DFT results

Formula & Space group & System & Method & V/N [Å^3/atom] & expt. \\
\hline
AlMn3LaN4 & P42/m & - & hybrid DFT (HSE06) & 12 & - \\
LiK3Ge4 & Pnma & - & DFT (r2SCAN) & 30 & - \\
HfGaN2 & P2/m & - & DFT (r2SCAN) & 12 & - \\
TiP2 & C2/m & no spin & r2SCAN+rVV10 & 15 & - \\
B20 RhSi & P213 & - & DFT (r2SCAN) & 13 & RhSi (P21/c): volume 13.04 Å³/atom (diffraction) \\
PdOsLu & P1 & - & DFT (r2SCAN) & 18 & - \\
MoGaO2 & P21/m & - & DFT (r2SCAN) & 12 & - \\
AlTi6C4 & Cmcm & - & DFT (r2SCAN) & 12 & - \\
Ga2B & C2/m & - & DFT (r2SCAN) & 16 & - \\
Cu13Cd4Sb4S20 & P3 & no spin & r2SCAN+rVV10 & 20 & - \\
GeSeS & I212121 & - & r2SCAN+rVV10 & 25 & - \\
HfW4N5 & R-3m & - & DFT (r2SCAN) & 10 & - \\
SnBaS3 & Pnma & - & r2SCAN+rVV10 & 24 & - \\
MgLaSi2 & P-3m1 & - & DFT (r2SCAN) & 24 & - \\
Mn3SrO4 & Pmmm & - & r2SCAN+U & 13 & - \\
As3F & P-3 & - & r2SCAN+rVV10 & 24 & - \\